Calculated properties

DFT-r2SCAN predicts that AgCNS (C2/c) (remark: doubtful: it relaxed to a cell whose proportions differ from the given one's by over 8%) has a heat of formation of 0.17 eV atom⁻¹. Measurements on it find a formation enthalpy of 88 kJ/mol (298 K).
optB88-vdW predicts that RhVMo2 (P4/mmm) has a D(E) averaged from about 0.2 eV below to about 0.2 eV above E_F of 1.067 states/eV per atom and an average v_F of 3.049 10⁵ m/s.